Simulation summary

Th₂GeBr₂ [R3̄m] by DFT-r2SCAN => principal plasma energy ratio ħω_p,mid/ħω_p,max 1, flat-surface absorptance averaged over the solar spectrum 63 %, light transmittance τ_v of a layer of thickness 10 nm under daylight illumination 63 %, plasmonic quality factor −ε_1/ε_2 at 633 nm 0.00, spectral reflectance at 633 nm 23 %, reflectivity difference ΔR between polarisations at λ = 633 nm 22 points
Heusler SnZrCo₂ by r²SCAN, at 300 K with vibrations => equilibrium volume at room temperature (r2SCAN + phonons) 15.49 Å3/atom [experiment: volume 15.13 Å³/atom (diffraction)]
Fe₅B₂ [C2/c] by r²SCAN+rVV10 => K_0 203 GPa
In2Sn [C2/m] by vdW-DF3-opt2 => ρ 7.16 g cm⁻³, formation energy ΔE_cp relative to the most competing phases 8 meV atom⁻¹, DOS at E_F 0.49 per eV per atom
YAlN2 [Pna21] by DFT-HSE06 => computed band gap E_g 3.51 eV
HfZrN2 [R-3m] by DFT-r2SCAN => electrical resistivity of a square nanowire 8 nm wide at room temperature (r2SCAN) 26.7 μΩ·cm
Zn₂MgS₃ [Cmc2₁] by DFT-r2SCAN => phonon thermal conductivity κ_ph in the direction where it is highest, from the Boltzmann equation with r2SCAN at room temperature 16.81 W/m-K
ordered ZnTe₀.₅Se₀.₅ [P4̄m2], temperature: 300, bands: hse06, carriers: electrons, doping: 19 by AMSET (r²SCAN's bands fitted to HSE06's, with spin-orbit coupling) => AMSET thermopower at n = 10¹⁹ cm⁻³ and T = 300 K -101 μV K⁻¹, peak n-type thermoelectric power factor S²σ at room temperature from AMSET 6.8 μW/(cm K²), maximum n-type power factor along the best axis at room temperature (AMSET) 7.1 μW/(cm K²), ratio of the maximum n-type power factor along the best axis to the worst-axis power factor at the same carrier concentration (AMSET, 300 K) 1.1, peak dimensionless figure of merit for electron carriers at room temperature with an assumed phonon thermal conductivity κ_ph 0.17
Ti₁₀ZrHf [P6̄m2] by DFT-r2SCAN => rigidity modulus 50 GPa, Young's modulus (Y) 130 GPa
OsGd₂ [Pnma] by r²SCAN+rVV10 => formation energy per atom -0.12 eV per atom
Nd₂O₂Te [I4/mmm] by DFT-HSE06 => ρ 7.01 g cm⁻³, formation energy ΔE_cp relative to the most competing phases -167 meV atom⁻¹
Ti2SnO6 [P42/mnm] by G0W0 with spin-orbit coupling => computed band gap E_g 3.41 eV
Ti3Nb2Mo [C2/m] by DFT-r2SCAN => rigidity modulus 46 GPa, Young's modulus (Y) 126 GPa
Zn2Te3O8 [C2/c] by strained cells' stresses (r²SCAN) => longitudinal elastic modulus (AMSET input) 75 GPa
Ti₃HfN [Pm] by DFT-r2SCAN => ρ 7.19 g cm⁻³, formation energy ΔE_cp relative to the most competing phases 72 meV atom⁻¹, cohesion energy 5.87 eV per atom, DOS at E_F 0.51 per eV per atom
Ta3Cr8Al [P3m1] by DFT-r2SCAN => volume 13.4 Å3/atom
In3GaO6 [R-3] by DFT-r2SCAN => ρ 6.93 g cm⁻³, formation energy ΔE_cp relative to the most competing phases 19 meV atom⁻¹, cohesion energy 4.57 eV per atom
Pt2AgCd4 [R-3m] by DFT-r2SCAN => ρ 11.63 g cm⁻³, formation energy ΔE_cp relative to the most competing phases 24 meV atom⁻¹, cohesion energy 2.94 eV per atom, DOS at E_F 0.33 per eV per atom
NdNiSi2 [Cmcm] by isotropic Eliashberg theory in r²SCAN => superconducting critical temperature T_c (isotropic Migdal–Eliashberg, r2SCAN, with any spin–orbit coupling correction) 0.3 K
Ni₂Sc₆N [P2₁/c] by DFT-r2SCAN => rigidity modulus 34 GPa, Young's modulus (Y) 89 GPa
Gd₂NaSe₃ [Immm] by DFT-r2SCAN => volume 25.1 Å3/atom
ZnBaSbF [P4/nmm] by DFT-r2SCAN => ρ 5.89 g cm⁻³, formation energy ΔE_cp relative to the most competing phases -21 meV atom⁻¹, cohesion energy 3.74 eV per atom
MgNa₂SiO₄ [Pc] by DFT-r2SCAN => aa component of the lattice thermal conductivity tensor at room temperature (BTE with r2SCAN force constants) 5.76 W/m-K, lattice thermal conductivity along the b axis at room temperature (BTE, r2SCAN) 5.01 W/m-K, c-axis lattice thermal conductivity at room temperature from the Boltzmann transport equation with r2SCAN 6.70 W/m-K, thermal-conductivity-weighted median phonon mean free path at room temperature from r2SCAN BTE calculations 48.7 nm, κ_L (avg., isotopically pure, 300 K, r2SCAN-BTE) 6.07 W/m-K, four-phonon contribution to the total scattering rate of heat-carrying phonons at room temperature (BTE, r2SCAN) 9.3 %
GaNa₃S₃ [P2₁/c] by DFT-r2SCAN => static k value 9.6